SCAN gives SnGe4SeTe4 in Cm (-3% biaxial strain in the (100) plane) (remark: doubtful) a theoretical bandgap energy of 0.26 eV. PBEsol predicts that SrHg2Si2 in Imm2 (+2.4% biaxial strain in the (001) plane, other dimensions held) has a theoretical bandgap energy of 0.00 eV. PBE predicts that Sc2Al in P63/mmc (on the lattice of Sc2In) has a theoretical bandgap energy of 0.00 eV. AM05 predicts that ordered Cd0.5Zn0.5F2 in Cmmm (-3% uniaxial strain along [100]) has a theoretical bandgap energy of 3.23 eV. WC gives PtPdZn2 in Pmmm (+2% biaxial strain in the (001) plane) a theoretical bandgap energy of 0.00 eV. PBE predicts that Al3B2P3Sb2 in R3m (at 4 GPa) has a theoretical bandgap energy of 0.00 eV. As measured, CuInS2 (I-42d) has a band gap of 1.53 eV (bulk). PBE gives copper indium disulfide (CuInS2) in P63/mmc a theoretical bandgap energy of 0.81 eV. In experiments on In0.5Ga0.5N (alloy, wurtzite, P63mc), the band gap is 1.75 eV (film, 295 K, optical absorption). PBE predicts that ordered In0.5Ga0.5N in Cm (+0.5% uniaxial strain along [010]) has a theoretical bandgap energy of 0.35 eV.